Calculated properties

HgCl (I4/mmm), on the r2SCAN+rVV10 structure / PBEsol with ACBN0's U's / computed energy band gap 2.69 eV; vs experiment: band gap 3.5 eV
Mn₃Si (trimanganese silicide) (Fm3̄m) / SCAN / volume per atom 11.1 Å^3/atom; vs experiment: volume 11.67 Å³/atom (diffraction)
BaGa₄Se₇ (BGSe) (Pc) / revTPSS / lattice constant a 7.686 Å / unit cell dimension b 6.562 Å / length of lattice vector c 14.808 Å / lattice parameter β 121.08 °; vs experiment: a = 7.625, b = 6.511, c = 14.702 Å (X-ray diffraction, on the paper's own axes)
Heusler Fe₂MnSi / revPBE+D3 / site-resolved spin magnetic moment of Fe 0.56 Bohr magnetons / site-resolved spin magnetic moment of Mn 2.41 Bohr magnetons; vs experiment: ordered moment 2.3 μB (L2_1 full Heusler, for Mn, neutron diffraction)
chalcopyrite silver thiogallate / r2SCAN+D3 / B_0 72 GPa; vs experiment: bulk modulus 67 GPa (chalcopyrite)
C15 HfZn₂ / BEEF-vdW / net magnetic moment μ 0.25 μ_B/atom
CeS (Fm-3m) / r2SCAN+D4 / shear modulus of a randomly oriented polycrystal 45.8 GPa / E_iso 114 GPa / Poisson's ratio of a randomly oriented polycrystal 0.250 / C11 202 GPa / C12 13.2 GPa / C13 13.2 GPa
NaCl (table salt) / revPBE+D3 / volume per atom 21.8 Å^3/atom; vs experiment: volume 21.99 Å³/atom (293 K, diffraction)